## Na3Pb2USe6 (#12)
HSE06 results
calculated smallest valence-to-conduction band separation at the same k-point: 1.79 eV

## CoSbS (P213)
HSE06 results
calculated smallest valence-to-conduction band separation at the same k-point: 1.59 eV
calculated electronic band gap E_g with SOC included: 1.33 eV
calculated lowest direct bandgap including spin-orbit interaction: 1.56 eV
measured: CoSbS (Pbca): band gap 0.62 eV (single crystal, 10 K, absorption edge in optical conductivity); CoSbS (phase not stated): band gap 0.69 eV (from high-temperature resistivity, resistivity Arrhenius fit)

## Na2CrVSe4 (P2/m)
HSE06 results
calculated smallest valence-to-conduction band separation at the same k-point: 1.05 eV

## C16H17NSi (#11)
r2SCAN+rVV10 results
calculated smallest valence-to-conduction band separation at the same k-point: 3.11 eV

## Sr2CoSbO6 (P21/c)
HSE06 results
calculated smallest valence-to-conduction band separation at the same k-point: 2.84 eV
calculated electronic band gap E_g with SOC included: 2.80 eV

## BaPdP (#14)
HSE06 results
calculated smallest valence-to-conduction band separation at the same k-point: 0.82 eV
calculated electronic band gap E_g with SOC included: 0.49 eV

## high-pressure hexagonal Li2CO3
HSE06 results
calculated smallest valence-to-conduction band separation at the same k-point: 6.32 eV
calculated electronic band gap E_g with SOC included: 5.79 eV
measured: Li2CO3 (C2/c): optical gap 7.5 eV (roughly, between 7.1 and 7.6 eV by the onset's assumed shape, at 295 K, by reflection electron energy loss spectroscopy)

## Li2SiF6 (P321)
GW (G0W0@r2SCAN) results
calculated smallest valence-to-conduction band separation at the same k-point: 14.35 eV
Z factor at the valence band edge: 0.84
quasiparticle weight at the conduction band minimum: 0.90

## Mg2CdZn2S5 (#119)
HSE06 results
calculated smallest valence-to-conduction band separation at the same k-point: 3.38 eV
calculated electronic band gap E_g with SOC included: 3.36 eV

## Li3InH6 (#14)
HSE06 results
calculated smallest valence-to-conduction band separation at the same k-point: 3.90 eV
calculated electronic band gap E_g with SOC included: 3.66 eV

## Fr2CeAgCl6 (#225)
HSE06 results
calculated smallest valence-to-conduction band separation at the same k-point: 4.71 eV

## Cs2Mn(AsO4)(CO3) (P21/m)
HSE06 results
calculated smallest valence-to-conduction band separation at the same k-point: 3.55 eV